CuRb2Sb in Cmcm, #63 by HSEsol → V/N 35.2 Å^3/atom
CsBaBi in P4/nmm by DFT (PBE) → theoretical smallest direct gap 0.55 eV
TlCoS2 in R-3m by DFT (PBE) → net spin moment 0.00 μ_B/atom
MgTi2SnO6 in R-3 by r2SCAN meta-GGA → theoretical density 4.16 g/cm³, E_hull (compound itself excluded from the hull) 16 meV per atom, E_coh 6.02 eV per atom
Ga3Mn2 in P4/m, #83 by r2SCAN meta-GGA → bulk modulus 90 GPa
Mn3Ca2O8 in C2/m, #12 by r2SCAN meta-GGA → theoretical smallest direct gap 2.18 eV
Al4GaCo2 in Cmcm, #63 by r2SCAN meta-GGA → E_hull (compound itself excluded from the hull) 18 meV per atom, E_coh 4.17 eV per atom, density of states at the Fermi level 0.13 per eV per atom
CrGd3S6 in C2/m, #12 by DFT (PBE) → largest local moment 6.90 μ_B, volume magnetization μ_0M 0.00 T, min(E_non-FM) − E_FM -7 meV per magnetic atom
ScHS in P-6m2 by diffusion Monte Carlo on cohesion (with LDA's fixed nodes, against r²SCAN+rVV10) → DMC correction to E_coh -0.22 eV per atom
IrBiBa2O6 in R-3, #148 by DFT (PBE) → net spin moment 0.20 μ_B/atom
Pd3Li2O7 in P-1, #2 by r2SCAN meta-GGA → theoretical density 5.55 g/cm³, E_coh 3.86 eV per atom
InRuZrMg in F-43m, #216 by r2SCAN meta-GGA → theoretical density 7.59 g/cm³, E_coh 4.29 eV per atom, density of states at the Fermi level 1.28 per eV per atom
TeO2 in Fm-3m, #225 by r²SCAN+D4 → net spin moment 0.00 μ_B/atom
Al2BeO4 in Fd-3m, #227 by PBE0 → net spin moment 0.00 μ_B/atom
LiLuPb in P-62m by r2SCAN meta-GGA → bulk modulus 54 GPa
BiCaK in P4/nmm, #129 by r²SCAN with spin-orbit coupling → spin splitting at the top of the valence band with the r2SCAN meta-GGA 0.000 meV, r2SCAN Rashba coefficient α_R at the valence band maximum 0.00 eV Å, r2SCAN spin splitting at the conduction band minimum 0.000 meV, r2SCAN Rashba coefficient α_R at the CBM 0.00 eV Å, valley splitting at the valence band maximum (r2SCAN) 0.000 meV
PtS2O7 in Pnc2, #30 by HSE06 hybrid DFT → theoretical smallest direct gap 3.63 eV
RhCo in P4/mmm, #123 by r2SCAN meta-GGA → theoretical density 10.55 g/cm³, E_coh 5.06 eV per atom, density of states at the Fermi level 0.798 per eV per atom
Os3U3Sb4 in I-43d, #220, NSP calculation by r²SCAN+rVV10 → shear modulus of elasticity 48.2 GPa, Young's modulus (Y) 131 GPa
MoFeO5 in P-1, #2 by r²SCAN+U → heat of formation -1.52 eV per atom
AlAsO4 in I-4, #82 by HSE06 hybrid DFT → heat of formation -2.09 eV per atom [experiment: AlAsO4 (P3121): formation enthalpy -1431.1 kJ/mol (298.15 K)]
Be5Cl6F4 in I-4 by r2SCAN meta-GGA → theoretical density 1.59 g/cm³, E_hull (compound itself excluded from the hull) 6 meV per atom, E_coh 4.38 eV per atom
VTiF6 in Fm-3m, #225 by r²SCAN+U (remark: the magnetic order is undecided) → largest local moment 2.10 μ_B, volume magnetization μ_0M 0.29 T, min(E_non-FM) − E_FM 1 meV per magnetic atom
RbNiSe2H in P21/m, #11 by r2SCAN meta-GGA → net spin moment 0.00 μ_B/atom
TaFeSr2O6 in I4/m, #87, double counting: following, kelvin: 600 by PBEsol+DMFT at 600 K, paramagnetic → DMFT bandgap E_g in the PM phase 3.3 eV, max. long-lived local moment m_z (DMFT, PM phase) 4.7 μ_B, largest equal-time local moment ⟨m_z²⟩^(1/2) from dynamical mean-field theory (DMFT) 4.72 μ_B [experiment: TaFeSr2O6 (alloy, Pnma): band gap 2.08 eV (nanostructure, diffuse reflectance)]
MgLi2SiSe4 in Pna21, #33 by r²SCAN+rVV10 → heat of formation -1.13 eV per atom
La6Sb4Te7 in Pmm2, #25 by r2SCAN meta-GGA → V/N 33.5 Å^3/atom
AgLi2Sb in Fm-3m, #225 by r²SCAN+rVV10 → heat of formation -0.43 eV per atom
Mn3CrB2 in Fmm2, #42 by r2SCAN meta-GGA → theoretical density 7.23 g/cm³, E_hull (compound itself excluded from the hull) 75 meV per atom, E_coh 4.50 eV per atom, density of states at the Fermi level 0.54 per eV per atom
beta-CsCrI3 in Pbcn by DFT (PBE) → theoretical density 4.45 g/cm³, E_hull (compound itself excluded from the hull) 58 meV per atom, E_coh 2.57 eV per atom
RhCaTe in P63/mmc, #194 by DFT (PBE) → net spin moment 0.00 μ_B/atom
BaP2N4 in F-43m, #216 by r2SCAN meta-GGA → net spin moment 0.00 μ_B/atom